{"compound": "Sc2CuPdAl2", "space_group": "C2/m", "method": "PBEsol", "formation energy per atom [eV per atom]": -0.6}
{"compound": "SnGe2 (tin germanide)", "space_group": "#141", "method": "HSE06", "calculated energy band gap [eV]": 0.0}
{"compound": "AlSbSiSe", "space_group": "#156", "method": "r2SCAN+D3(BJ)", "formation energy per atom [eV per atom]": -0.3}
{"compound": "Hf2TiFe6Sn3 intermetallic", "space_group": "#71", "method": "PET-OMat-S (machine-learned potential)", "V/N [A^3/atom]": 15}
{"compound": "LiZn2GaO4 (lithium zinc gallium oxide)", "space_group": "#121", "method": "MACE-MPA-0 (machine-learned potential)", "elastic stiffness coefficient c44 [GPa]": 77.35, "polycrystalline Poisson's ratio ν (Hill average)": 0.311, "speed of sound (longitudinal, polycrystalline) [km/s]": 6.027, "S-wave velocity of the polycrystalline material [km/s]": 3.157, "θD^el [K]": 461.2}
{"compound": "Nb3WS8", "space_group": "C2/m", "method": "rVV10", "electronic density of states near the Fermi level (within about 0.4 eV) [states/eV per atom]": 0.539, "polycrystalline shear modulus in the Voigt-Reuss-Hill approximation [GPa]": 31.03, "aggregate Young's modulus Y (VRH) [GPa]": 76.90, "ω_max(Γ) of the simulation cell [cm⁻¹]": 380.6, "polycrystalline Poisson's ratio ν (Hill average)": 0.239}
{"compound": "Pb4CdS3Se2", "space_group": "#107", "method": "HSE06", "formation energy per atom [eV per atom]": -0.6}
{"compound": "S", "space_group": "#20", "lab value": "S (Fddd): volume 25.52 Å³/atom (diffraction)", "method": "BEEF-vdW", "V/N [A^3/atom]": 31}
{"compound": "NiCu5 intermetallic", "space_group": "#10", "method": "r2SCAN", "formation energy per atom [eV per atom]": 0.0}
{"compound": "Hf2Zr2CN3", "space_group": "P4mm", "method": "PET-OMat-S (machine-learned potential)", "remark": "without LO-TO splitting", "maximum zone-center phonon frequency (no LO-TO splitting) [cm⁻¹]": 577}
{"compound": "CdBe4S2Se3", "space_group": "#44", "system": "+1.5% uniaxial strain along [010]", "method": "CAM-B3LYP", "calculated Eg^dir [eV]": 6.094}
{"compound": "Pd2CuAs (palladium copper arsenide)", "space_group": "#225", "method": "HSE06", "calculated energy band gap [eV]": 0.0}